DFT results

Q: What does r2SCAN+rVV10, against HSE06's band edges give for a H interstitial defect (H_i) in Cs4PdTe2Br2 (space group Cmmm, No. 65)?
A: The formation energy of H_i⁺ at the VBM is 1.09 eV.

Q: What does DFT-r2SCAN give for Ac2AsS (space group R-3m, No. 166)?
A: The formation enthalpy is -2.08 eV/atom.

Task: estimate the DFT-r2SCAN result for BaTi16N20 (space group R-3m, No. 166).
Answer: net magnetization 0.00 μ_B/atom

Task: estimate the DFT-r2SCAN result for Sm5Pt2Sb (102) (space group I4/mcm, No. 140).
Answer: workfunction 3.09 eV

Q: What does DFT-PBEsol give for Ba2Sc8ZrPd8Sb9S2 (space group I-4m2, No. 119)?
A: The ρ is 6.73 g/cm³, the energy above the lowest-energy combination of other phases is 50 meV atom⁻¹ and the N(EF) is 0.18 per eV per atom.

Task: estimate the DFT-HSE06 result for Ca3Pr22C8Br40 (space group P-1, No. 2) (remark: 4f levels left out).
Answer: theoretical band gap with SOC 2.34 eV

Q: What does r2SCAN+rVV10 give for HgIn2Se2S2 (space group F-43m, No. 216)?
A: The net magnetization is 0.00 μ_B/atom.

Task: estimate the DFT-r2SCAN result for BaCu3Si (001) (space group Pmma, No. 51).
Answer: workfunction 1.97 eV

Q: What does DFT-r2SCAN give for LaPtIn2 (space group Cmcm, No. 63)?
A: The G-modulus is 31 GPa and the Young's modulus E is 82 GPa.

Q: What does r2SCAN+U give for AgFe(CO3)(SeO3) (space group R3)?
A: The formation enthalpy is -1.17 eV/atom.

Q: What does RPBE give for the (111) surface of ScGa2Al (space group P4/mmm) (slab: large)?
A: The RPBE-calculated hydrogen adsorption energy ΔE_H* is -0.17 eV, the E_ads of CO (RPBE) is -0.76 eV and the DFT-RPBE adsorption energy of atomic hydrogen minus that of CO is 0.60 eV.

Q: What does DFT-r2SCAN give for Sc6Ni15Si7 (space group R3m, No. 160)?
A: The formation enthalpy is -0.73 eV/atom.

Q: What does DFT-HSE06 give for Ca9As2S6 (space group Pnma, No. 62)?
A: The theoretical electronic band gap is 1.47 eV.

In experiments on In0.5Ga0.5N (alloy, wurtzite, P63mc), the band gap is 1.75 eV (film, 295 K, optical absorption).
Q: What does DFT-HSE06 give for ordered In0.5Ga0.5N (space group P-4m2, No. 115)?
A: The theoretical minimum direct energy gap is 1.20 eV, the theoretical band gap with SOC is 1.20 eV, the ρ is 6.63 g/cm³ and the energy above the lowest-energy combination of other phases is 96 meV atom⁻¹.

Task: estimate the DFT-r2SCAN result for Cu4Pd12S7 (space group I-43m, No. 217).
Answer: bulk modulus K 117 GPa

Q: What does r2SCANh give for In16Ga15Si2P31 (space group Pm, No. 6)?
A: The V/N is 22.8 Å^3/atom.